Calculated properties

At the HSE12 level, the Pb_{Mg} defect in Mg2C3 in No. 12 (4.17% Pb-doped) shows a theoretical widest gap near the Fermi level of 2.385 eV and a theoretical gap between filled and empty levels of 2.385 eV.
At the DFT-PBEsol level, the Ge_{P} defect in Al5PSb4 in No. 8 (site fraction 1/5) shows a theoretical widest gap near the Fermi level of 0.802 eV and a theoretical gap between filled and empty levels of 0.000 eV.
At the HSE06@PBE level, MgZnO2 in No. 156 shows a theoretical widest gap near the Fermi level of 3.611 eV and a theoretical gap between filled and empty levels of 3.611 eV. As measured, Mg0.5Zn0.5O (alloy) has a band gap of 4.5 eV (film, metastable solid solution).
According to DFT (LDA), the Zr_{Ta} defect in Zn3Ta2O8 in No. 15 (site fraction 1/4) (remark: doubtful: the moment doesn't fit the electron count, so bands are partly filled on this k-mesh) has a theoretical widest gap near the Fermi level of 3.630 eV and a theoretical gap between filled and empty levels of 0.000 eV. Experiment gives undoped Zn3Ta2O8 (C2/c) a band gap of 4.5 eV (powder, UV-Vis diffuse reflectance).